DFT results

[r²SCAN] Ag3O [R-3c]: volume = 16 Å³ per atom [observed: Ag3O (P-31m): volume 15.16 Å³/atom (diffraction)]
[r²SCAN] In2N4W [Fd-3m]: energy of formation = -0.2 eV per atom
[r²SCAN with the coupling to phonons] Rh2Ru2ScY [Imm2]: Sommerfeld coefficient γ in r2SCAN = 16.12 mJ/(mol K²)
[r²SCAN] AlReSi [Ibam]: density = 9.93 g/cm³, energy above competing phases = 28 meV/atom, cohesive energy = 5.76 eV/atom
[r²SCAN] BaNiSi3 [I4mm]: resistivity at 300 K = 27 μΩ cm
[PBEsol] CaGaZn [P-6m2], wavelength: 350, thickness: 10: yellowness b* = 15, chroma C* = 15, share of sunlight that a flat surface absorbs = 34 %, transmittance of daylight through a film 10 nm thick = 35 %, width of the hyperbolic range of photon energy = 0.00 eV, contrast of the reflectance between polarisations at 350 nm = 4 points
[r²SCAN] KScTe4Zn2 [C2/m]: computed least direct gap = 1.51 eV
[HSE06+D3] InBr [P213]: computed least direct gap = 2.53 eV, density = 4.93 g/cm³, energy above competing phases = 57 meV/atom [observed: InBr (Cmcm): smallest direct gap 2.33 eV (2 K, polarised reflection); InBr (orthorhombic, Cmcm): density 4.96 g/cm³ (298 K)]
[r²SCAN+rVV10] mercuric thiocyanate (Hg(SCN)2) [C2/m]: density = 3.93 g/cm³, energy above competing phases = 367 meV/atom, cohesive energy = 4.27 eV/atom [observed: density 3.71 g/cm³ (monoclinic, 298 K)]
[r²SCAN] GeLiMgNi [F-43m]: energy of formation = -0.3 eV per atom
[rev-vdW-DF2] ThIrBeSi2 [I4mm]: volume = 17 Å³ per atom
[HSE06] BaH2Si [Pnma]: computed band gap = 0.5 eV
[Boltzmann equation in PET-MAD (on a structure that the potential relaxed and DFT didn't)] Na4HgP2 [R-3m], temperature: 300: mean lattice thermal conductivity at 300 K by the Boltzmann equation in a learned potential = 2.50 W/(m K), lattice thermal conductivity in its best direction at 300 K by the Boltzmann equation in a learned potential = 2.60 W/(m K), lattice thermal conductivity in its worst direction at 300 K by the Boltzmann equation in a learned potential = 2.40 W/(m K), ratio of the best direction's lattice thermal conductivity to the worst's at 300 K by the Boltzmann equation in a learned potential = 1.10, mean lattice thermal conductivity with one isotope of each element at 300 K by the Boltzmann equation in a learned potential = 2.50 W/(m K), mean width of the phonons, as a share of their frequency, at 300 K by the Boltzmann equation in a learned potential = 4.1 %
[r²SCAN+rVV10] Ag3SBr [Pm-3m]: computed Kane energy of the transition across the least direct gap = 0.24 eV
[r²SCAN] ScNi [Cmcm]: density = 5.45 g/cm³, energy above competing phases = 22 meV/atom, cohesive energy = 4.78 eV/atom, states at Fermi level = 0.70 per eV per atom
[r²SCAN+rVV10] Cl6GaIn2Sc [Fm-3m]: hole mass in the heaviest direction = 0.64 mₑ, holes' distance to the next band at their edge = 2.17 eV, electrons' least distance to the next band, among the states near their edge = 0.25 eV, holes' least distance to the next band, among the states near their edge = 2.05 eV, distance from the electrons' edge to the other spin's = 0.00 eV, distance from the holes' edge to the other spin's = 0.00 eV